* UNCl (uranium nitride chloride) (space group P4/nmm, #129), Se$_{\mathrm{Cl}}$ defect, 25% Se: hybrid DFT (HSE06) net spin moment of the cell 7 μB, largest spin moment on one atom 1.968 μB
* InNbO$_{4}$ (indium niobate) (space group P2/c, #13), Ge$_{\mathrm{Nb}}$ defect, 1 in 4: r2SCAN+D3(BJ)-ATM net spin moment of the cell 1 μB, largest spin moment on one atom 0.339 μB
* BiInMn$_{2}$O$_{6}$ (space group R3, #146), Co$_{\mathrm{Mn}}$ defect (site 1 of 2), 1 in 8: DFT-PBEsol net spin moment of the cell 28 μB, largest spin moment on one atom 3.523 μB
* KTl (space group P6$_{3}$/mmc, #194), Pb$_{\mathrm{Tl}}$ defect (site 1 of 2), 1 in 16: vdW-DF2 (remark: doubtful) net spin moment of the cell 0.008 μB, largest spin moment on one atom 0.000 μB
* RhCoZnSn (space group F$\bar{4}$3m, #216), Mn$_{\mathrm{Co}}$ defect, 25% Mn: DFT (r2SCAN) (remark: doubtful) net spin moment of the cell 7.325 μB
* In$_{4}$Ga$_{2}$PAs$_{5}$ (space group Pm, #6), Vac$_{\mathrm{As}}$[0] defect (site 3 of 5), 24-atom cell: r2SCAN+D3(BJ) (remark: doubtful) net spin moment of the cell 0.414 μB, largest spin moment on one atom 0.051 μB
* SeO$_{2}$ (selenium dioxide) (space group Pmc2$_{1}$, #26), Bi$_{\mathrm{Se}}$ defect (site 2 of 2), 1 in 8: DFT (LDA) net spin moment of the cell 1 μB, largest spin moment on one atom 0.343 μB
* HfTi2GeO8 (space group Cm), In substituting for Ti (5-fold site), 1 in 6: DFT-PBEsol net spin moment of the cell 1 μB, largest spin moment on one atom 0.622 μB
* Heusler MnCo$_{2}$Si (space group Fm$\bar{3}$m, #225), Sc$_{\mathrm{Co}}$ defect, 1 in 16: DFT-PBEsol net spin moment of the cell 39.95 μB, largest spin moment on one atom 2.973 μB
* Ba$_{2}$VPO$_{7}$ (space group Cm, #8), Ba$_{\mathrm{i}}$[0] defect, 33-atom cell: PBEsol+U net spin moment of the cell 2 μB, largest spin moment on one atom 0.924 μB
* AsNbO$_{4}$ (space group P$\bar{1}$, #2), Nb$_{\mathrm{i}}$[0] defect, 36-atom cell: r2SCAN+D3(BJ) net spin moment of the cell 1 μB, largest spin moment on one atom 0.532 μB
* Cd$_{3}$Se$_{2}$Te (space group P31m, #157), Sb$_{\mathrm{Cd}}$ defect (next to 4 Se), 1 in 18: mBJ net spin moment of the cell 1 μB, largest spin moment on one atom 0.338 μB
* HfO2 (space group P42/nmc), V substituting for Hf, 12.5% V: TASK net spin moment of the cell 1 μB, largest spin moment on one atom 1.049 μB
* AlPSSe$_{3}$ (space group P1, #1), I$_{\mathrm{S}}$ defect, 1 in 8: r2SCAN+D4 net spin moment of the cell 1 μB, largest spin moment on one atom 0.248 μB
* ordered Ga$_{0.25}$Al$_{0.75}$As (space group P3m1, #156), Ga$_{\mathrm{As}}$[0] defect (site 4 of 4), 32-atom cell: mBJ (remark: doubtful) net spin moment of the cell 0.000 μB
* Ba$_{2}$Ca$_{2}$PBiO (space group I4mm, #107), Vac$_{\mathrm{P}}$[0] defect, 35-atom cell: hybrid DFT (HSE06) (remark: doubtful) net spin moment of the cell 0.500 μB, largest spin moment on one atom 0.016 μB
* SrBPO$_{5}$ (strontium borophosphate) (space group P3$_{1}$, #144), Si$_{\mathrm{P}}$ defect, 1 in 9: DFT (r2SCAN) net spin moment of the cell 1 μB, largest spin moment on one atom 0.176 μB
* ferroelectric lithium niobate (space group R3c, #161), Pb$_{\mathrm{Nb}}$ defect, 1 in 8: DFT (r2SCAN) net spin moment of the cell 1 μB, largest spin moment on one atom 0.179 μB
* D019 Fe3Ga (space group P63/mmc): hybrid DFT (HSE06) net spin moment of the cell 48.14 μB, largest spin moment on one atom 2.866 μB; vs experiment: Fe3Ga (Fm-3m): ordered moment 2.5 μB (for Fe)
* Mg2Sc3MnS8 (space group R-3m), neutral Mg-on-Sc antisite, 28-atom cell: HSE12s net spin moment of the cell 7 μB, largest spin moment on one atom 4.117 μB
* ordered W$_{0.25}$Mo$_{0.75}$SSe (space group P$\bar{6}$m2, #187), Se$_{\mathrm{Mo}}$[0] defect (next to 6 S), 36-atom cell: HSE06+D3(BJ) (remark: doubtful) net spin moment of the cell 0.500 μB, largest spin moment on one atom 0.200 μB
* orthorhombic BaSi2 (space group Pnma), Tl substituting for Si (site 3 of 3), 1 in 16: DFT-PBEsol (remark: doubtful) net spin moment of the cell 0.105 μB, largest spin moment on one atom 0.008 μB
* In$_{6}$N$_{4}$PAs (space group P3m1, #156), P$_{\mathrm{In}}$[0] defect (site 2 of 6), 36-atom cell: MS1 (remark: doubtful) net spin moment of the cell 0.303 μB, largest spin moment on one atom 0.047 μB
* Ba$_{2}$AgSbO$_{6}$ (space group I4/m, #87), Vac$_{\mathrm{Sb}}$[0] defect, 50-atom cell: DFT (LDA) net spin moment of the cell 3 μB, largest spin moment on one atom 0.482 μB
* rock-salt PbSe (space group Fm-3m), Pt substituting for Pb, 6.25% Pt: rVV10 (remark: doubtful: the moment doesn't fit the electron count, so bands are partly filled on this k-mesh) net spin moment of the cell 0.518 μB, largest spin moment on one atom 0.182 μB
* ordered Cd$_{0.6}$Zn$_{0.4}$S$_{0.8}$Te$_{0.2}$ (space group C2, #5), Au$_{\mathrm{Cd}}$ defect (site 1 of 3), 1 in 9: r2SCAN+D3(BJ) (remark: doubtful) net spin moment of the cell 0.500 μB, largest spin moment on one atom 0.096 μB
* Bi$_{2}$Al$_{4}$O$_{9}$ (space group Pbam, #55), Cr$_{\mathrm{Bi}}$ defect, 1 in 4: DFT (r2SCAN) net spin moment of the cell 3 μB
* wurtzite-derived beryllium silicon nitride, Ga$_{\mathrm{Be}}$ defect, 1 in 8: DFT (LDA) (remark: doubtful: the moment doesn't fit the electron count, so bands are partly filled on this k-mesh) net spin moment of the cell 0.869 μB, largest spin moment on one atom 0.097 μB
* ordered WSe$_{0.5}$Te$_{1.5}$ (space group P$\bar{3}$m1, #164), As$_{\mathrm{Se}}$ defect, 1 in 8: DD-r2SCANH (remark: doubtful) net spin moment of the cell 0.500 μB, largest spin moment on one atom 0.090 μB
* Mg$_{5}$Ni (space group P$\bar{6}$2m, #189), Co$_{\mathrm{Ni}}$ defect, 1 in 6: DFT (r2SCAN) (remark: doubtful) net spin moment of the cell 1.852 μB
* Zn$_{7}$S$_{3}$Se$_{4}$ (space group R3m, #160), Bi$_{\mathrm{Se}}$ defect (site 2 of 4), 1 in 12: MVS (remark: doubtful) net spin moment of the cell 1.001 μB
* CaFeGaO$_{4}$ (space group Cmcm, #63), Vac$_{\mathrm{O}}$[0] defect (4-fold site), 28-atom cell: DFT-PBEsol (remark: doubtful: the moment doesn't fit the electron count, so bands are partly filled on this k-mesh) net spin moment of the cell 0.765 μB, largest spin moment on one atom 3.549 μB